[HSE12s] Ag4CuIr in I422, constrained to the Mg4IrCu lattice: DOS near EF (about ±0.2 eV) = 0.249 states/eV per atom
[rev-vdW-DF2] Al5N3As2 in R3m, on the lattice of Ga5N3As2: DOS near EF (about ±0.2 eV) = 0.146 states/eV per atom
[rev-vdW-DF2] Ta2GaGe in R3m: DOS near EF (about ±0.2 eV) = 0.618 states/eV per atom, ⟨vF⟩ = 5.058 10⁵ m/s
[r2SCAN] delafossite PdCoO2 in R-3m: DOS near EF (about ±0.2 eV) = 0.127 states/eV per atom, orientationally averaged unscreened plasma frequency = 3.765 eV, ab-plane unscreened plasma frequency = 4.607 eV, orientation-averaged ρλ product = 23.30 10⁻¹⁶ Ω m², in-plane ρλ product = 15.56 10⁻¹⁶ Ω m²; vs expt.: plasma energy 0.285 eV (single crystal, along c, 295 K, polarized reflectance), plasma energy 4.13 eV (in the basal plane, Drude-Lorentz fit to infrared conductivity)